Calculated properties

With r2SCAN, we obtain for SrIr2SnSb (P4/nmm) an a-axis length of 4.445 angstrom, a lattice parameter c of 11.09 angstrom, a density ρ of 10.79 g/cm³, a ⟨dNN⟩ of 2.786 angstrom and a min. internuclear distance of 2.599 angstrom. With PBEsol, we obtain for monoclinic AgCNS an a-axis length of 9.179 angstrom, a b of 7.819 angstrom and a lattice parameter c of 7.799 angstrom. Experimentally, AgCNS (C2/c) has a = 8.774, b = 7.972, c = 8.182 Å (X-ray diffraction, on the paper's own axes). Calculations on La2Au4Ga3Al (C222, #21) with r2SCAN yield an a-axis length of 6.290 angstrom, a b of 6.321 angstrom and a lattice parameter c of 10.47 angstrom. With r2SCAN, we obtain for In3P2As (Pmm2) an a-axis length of 4.224 angstrom, a b of 12.68 angstrom, a lattice parameter c of 5.965 angstrom, a density ρ of 5.004 g/cm³, a ⟨dNN⟩ of 2.573 angstrom and an average distance between As and its 4 nearest neighbours of 2.626 angstrom. With r2SCAN, we obtain for Mg2TiIr5B2 (P4/mbm, #127) an a-axis length of 9.461 angstrom and a lattice parameter c of 2.945 angstrom. With r2SCAN, we obtain for NbPd12Sn3 (P4/mmm, #123) an a-axis length of 3.984 angstrom and a lattice parameter c of 15.96 angstrom. Calculations on a Pd dopant on a Mg site (PdMg) in Mg3N2 (Ia-3, #206) (on 1 of 24 sublattice sites) with HSE06 yield an a-axis length of 9.931 angstrom and a ΔV/V (per-atom volumes) of 0.344 %. Calculations on As substituting for Se (site 3 of 3) in WMoSSe3 (P2/m) (1 in 12) with r2SCAN+D3(BJ) yield an a-axis length of 5.673 angstrom, a b of 3.277 angstrom, a lattice parameter c of 12.72 angstrom, a mean distance between the dopant and its 3 nearest neighbours of 2.529 angstrom and a ΔV/V (per-atom volumes) of -0.741 %. With r2SCAN, we obtain for a Co dopant on a Ni site (CoNi) in ScTiIrNi (F-43m, #216) (on 1 of 8 sublattice sites) (remark: doubtful) an a-axis length of 6.237 angstrom, a mean distance between the dopant and its 8 nearest neighbours of 2.697 angstrom and a ΔV/V (per-atom volumes) of 0.106 %. With HSE06, we obtain for KFeAgF6 (C2, #5) an a-axis length of 5.833 angstrom, a b of 9.518 angstrom, a lattice parameter c of 5.570 angstrom, a density ρ of 3.405 g/cm³, a ⟨dNN⟩ of 2.037 angstrom and a β angle of the conventional unit cell of 92.19 degrees. Calculations on Cs3HSe2O8 phase III with HSE06 yield an a-axis length of 11.43 angstrom, a b of 6.353 angstrom, a lattice parameter c of 8.838 angstrom, a density ρ of 3.948 g/cm³, a ⟨dNN⟩ of 1.867 angstrom and a β angle of the conventional unit cell of 116.0 degrees. When it is measured, a = 10.903, b = 6.39, c = 8.452 Å (295 K, on the paper's own axes). Calculations on B1 AmP with PBEsol yield an a-axis length of 5.632 angstrom. In the lab, it shows a = 5.711 Å. Calculations on an As dopant on a Ru site (AsRu) in rutile-type RuO2 (on 1 of 8 sublattice sites) with r2SCAN yield an a-axis length of 4.471 angstrom, a lattice parameter c of 3.087 angstrom, a mean distance between the dopant and its 6 nearest neighbours of 1.884 angstrom and a ΔV/V (per-atom volumes) of -1.047 %. With r2SCAN, we obtain for a Cl dopant on an O site (ClO) (site 3 of 3) in KLaTi2O6 (P4/mmm, #123) (on 1 of 24 sublattice sites) an a-axis length of 3.915 angstrom, a lattice parameter c of 8.070 angstrom, a mean distance between the dopant and its 2 nearest neighbours of 2.312 angstrom and a ΔV/V (per-atom volumes) of 3.427 %. With PBEsol, we obtain for Co4NiIn5 (P4/mmm, #123) an a-axis length of 3.088 angstrom, a lattice parameter c of 15.35 angstrom, a density ρ of 9.854 g/cm³, a ⟨dNN⟩ of 2.666 angstrom and a min. internuclear distance of 2.663 angstrom. With r2SCAN, we obtain for a Ni dopant on a Zn site (NiZn) (site 1 of 3) in MgZn5O6 (P-4m2, #115) (on 1 of 20 sublattice sites) an a-axis length of 3.234 angstrom, a lattice parameter c of 13.53 angstrom, a mean distance between the dopant and its 4 nearest neighbours of 1.974 angstrom and a ΔV/V (per-atom volumes) of -0.066 %. Calculations on FeZn2 (Cmcm, #63) with PBEsol yield an a-axis length of 2.588 angstrom, a b of 13.92 angstrom, a lattice parameter c of 4.197 angstrom, a density ρ of 8.194 g/cm³, a ⟨dNN⟩ of 2.534 angstrom and a min. internuclear distance of 2.506 angstrom. Calculations on Y2Nb2C3 (P-1, #2) with r2SCAN yield an a-axis length of 3.406 angstrom, a b of 5.796 angstrom and a lattice parameter c of 6.105 angstrom. Calculations on YSc3Al2N6 (P-3m1) with r2SCAN yield an a-axis length of 3.144 angstrom and a lattice parameter c of 15.28 angstrom. With r2SCAN, we obtain for MgPt7Ge2Bi2 (Fmmm, #69) an a-axis length of 5.593 angstrom, a b of 5.595 angstrom and a lattice parameter c of 30.19 angstrom. With r2SCAN, we obtain for Ba2CuGa7 (Cmm2, #35) an a-axis length of 6.342 angstrom, a b of 6.349 angstrom and a lattice parameter c of 10.84 angstrom. Calculations on Ba substituting for Rb in Rb2PdCl4F2 (C2/m) (1 in 8) with r2SCAN yield an a-axis length of 11.67 angstrom, a b of 6.770 angstrom, a lattice parameter c of 6.915 angstrom, a mean dopant–nearest-neighbour distance of 2.680 angstrom and a ΔV/V (per-atom volumes) of -2.131 %. Calculations on MgGe2O5 (C2/c) with r2SCAN yield an a-axis length of 7.168 angstrom, a b of 8.182 angstrom and a lattice parameter c of 6.975 angstrom. Calculations on a Fe dopant on an Al site (FeAl) (next to 9 Al and 3 Mn) in Mn5Al8 (R3m, #160) (on 1 of 16 sublattice sites) with PBEsol yield an a-axis length of 12.28 angstrom, a lattice parameter c of 7.696 angstrom, a mean distance between the dopant and its 12 nearest neighbours of 2.516 angstrom and a ΔV/V (per-atom volumes) of -1.989 %.